Simulation summary

DFT (LDA) gives rhombohedral thallium(I) oxide in R-3m an average volume per atom of 22 Å3/atom. Experiment gives it a volume of 22.51 Å³/atom (diffraction).